Crystal; Space group; System; Theory; Theoretical direct gap Eg,dir [eV]; experiment
cubic potassium calcium fluoride; -; -; GW (G0W0@PBE); 10.07; KCaF3 (Pnma): band gap 10.86 eV
T2-Al2C2Mg; -; -2% strain applied along the [11-20] axis; PBEsol; 2.776; -
InAl3P4; P-43m; -; rSCAN; 2.047; -
rhombohedral aluminum carbide; R-3m; -; HSEsol; 2.897; -
delafossite AgInO2; R-3m; -; PBE; 0.906; smallest direct gap 3.0 eV (3-layer polytype, powder, diffuse reflectance)
As2BaMg2; P-3m1; cell parameters taken from BaMg2Sb2; HSE06@PBE; 1.434; -
ordered Al0.5Ga0.5N; P-4m2; -; HSE06@PBE; 4.077; -
cubic BAs; F-43m; +2% biaxial strain in the (001) plane; LDA (VWN); 2.906; unstrained BAs (zinc blende, F-43m): smallest direct gap 4.12 eV (300 K, spectroscopic ellipsometry)
Hg2ZnS3; P3m1; -; HSE06; 0.678; -
ordered Cd0.5Zn0.5O; I41/amd; cell parameters taken from MgZnO2; r²SCAN; 3.363; -
As4IKO6; P6/mmm; -; HSE06@PBE; 4.076; -
iron diarsenide; Pnnm; under 20 GPa pressure; GW (G0W0@PBEsol); 0.773; -